Formula & Symmetry & experiment & Functional & Result \\
\hline
K₂BaGeO₄ & #82 & - & DFT (PBEsol) & density 3.668 g/cm³; mean distance to the nearest neighbour 2.104 Å; lattice constant a 5.891 Å; mean distance from the Ba site to its 4 nearest neighbours 2.494 Å \\
2H-WSe₂ & - & volume = 20.26 Å³/atom (diffraction) & DFT (LDA) & volume 19.5 Å³ per atom \\